## BaSrTi2O6 (P4mm, #99)
PBE results
volume per atom: 12.8 Å3/atom

## HfTa2C3 (C2/m, #12), +1.5% uniaxial strain along [010]
PET-OMat-S (machine-learned potential) results
volume per atom: 11.7 Å3/atom

## Co2Ni3Si10 (R-3m, #166), -1.6% biaxial strain in the (0001) plane
PBEsol results
volume per atom: 12.5 Å3/atom

## Sr2HfSnO6 (P4/mmm, #123), started as P4/mmm
PBEsol results
volume per atom: 13.6 Å3/atom

## Cd3Zn2S5 (I4/mmm)
LDA results
volume per atom: 17.8 Å3/atom

## wolframite-type ScTaO4 (P2/c), at 5 GPa
PET-OMat-S (machine-learned potential) results
volume per atom: 11.6 Å3/atom

## PbCaZr2O6 (Cmmm, #65)
r2SCAN results
volume per atom: 13.7 Å3/atom

## ordered Ga0.5In0.5N (P4/nmm, #129)
PET-MAD-S 1.6 (machine-learned potential) results
volume per atom: 11.1 Å3/atom

## NiAg (R-3m), +1% biaxial strain in the (11-20) plane
PBE results
volume per atom: 14.5 Å3/atom

## ordered Ge1.5Sn1.5N4 (Pm, #6)
PBE results
volume per atom: 14.9 Å3/atom

## AgCaAlAs2 (Pmmm)
PET-OMat-S (machine-learned potential) results
volume per atom: 27.7 Å3/atom

## Cd3Zn3C2Te2 (Cmm2, #35), +3.6% biaxial strain in the (001) plane
PBE results
volume per atom: 21.6 Å3/atom

## W2MoReS8 (Pm, #6)
PBE+D3(BJ) results
volume per atom: 17.7 Å3/atom

## CuPt-ordered In0.5Ga0.5Sb (R3m, #160)
r2SCAN results
volume per atom: 32.1 Å3/atom

## NiSi (P63/mmc)
PBEsol results
volume per atom: 12.4 Å3/atom
experiment: NiSi (Pnma): volume = 12.10 Å³/atom (diffraction)

## CaFeCoSb2 (I-4m2)
PET-OMat-S (machine-learned potential) results
remark: not the ground state
volume per atom: 20.3 Å3/atom

## wurtzite MgTe (P63mc, #186)
rSCAN results
volume per atom: 33.8 Å3/atom
experiment: volume = 32.42 Å³/atom (diffraction)

## Au (Fm-3m)
rev-vdW-DF2 results
volume per atom: 17.5 Å3/atom
experiment: volume = 16.88 Å³/atom (293 K, diffraction)

## Bi7Sb (R3m, #160), +2% uniaxial strain along [0001]
AM05 results
volume per atom: 34.8 Å3/atom

## MgAgN (F-43m, #216)
optB88-vdW results
volume per atom: 14.3 Å3/atom

## beta-Sn3N4, +2% uniaxial strain along [0001]
CHGNet 0.3.0 (machine-learned potential) results
volume per atom: 17.6 Å3/atom

## w-BN (P63mc, #186), -1.2% uniaxial strain along [1-100]
PET-OMAD-S (machine-learned potential) results
volume per atom: 5.8 Å3/atom
experiment: unstrained BN (F-43m): volume = 5.91 Å³/atom (diffraction)

## Hf3SiO8 (Cmmm, #65)
MACE-MPA-0 (machine-learned potential) results
volume per atom: 11.4 Å3/atom

## 1T-CrSe2
rev-vdW-DF2 results
volume per atom: 19.8 Å3/atom

## K (Im-3m, #229)
BLYP results
remark: doubtful: the pseudopotential, basis or grid may have caused an error
volume per atom: 66.4 Å3/atom
experiment: volume = 75.62 Å³/atom (diffraction)

## Y2Se3 (R-3m)
LDA results
volume per atom: 26.5 Å3/atom

## MgZnTe2 (P3m1)
LDA results
volume per atom: 30.0 Å3/atom

## RhCo (P-6m2, #187), +0.5% biaxial strain in the (11-20) plane
PBE results
volume per atom: 13.0 Å3/atom

## fcc Ir (Fm-3m, #225)
rSCAN results
volume per atom: 14.2 Å3/atom
experiment: volume = 14.15 Å³/atom (diffraction)

## Cu3PS2Se2 (C2, #5)
PET-OMat-S (machine-learned potential) results
volume per atom: 19.2 Å3/atom

## delta-WN (P-6m2)
PET-OMAD-S (machine-learned potential) results
volume per atom: 10.1 Å3/atom
experiment: volume = 10.23 Å³/atom (diffraction)

## CsLiCoF4 (P4/mmm)
r²SCAN+rVV10 results
volume per atom: 15.6 Å3/atom